First-principles data

DFT-LDA run on Fe2WMoTa4 (P4/mmm), superlattice with 2/2 periodicity (remark: doubtful: differences from other cells or methods may come from unequal k-meshes, smearings or other settings) finished: magnetization M = 0.13 Bohr magnetons per atom
hybrid DFT (HSE06) run on LaCmBr3Cl3 (P-6), superlattice with 1/1 periodicity finished: magnetization M = 0.88 Bohr magnetons per atom
DFT (PBEsol) run on NbIrCo2 (Ama2) finished: magnetization M = 0.03 Bohr magnetons per atom
WC run on L12 Pt3Co finished: magnetization M = 0.71 Bohr magnetons per atom [lab value: saturation moment per atom = 0.7 μB]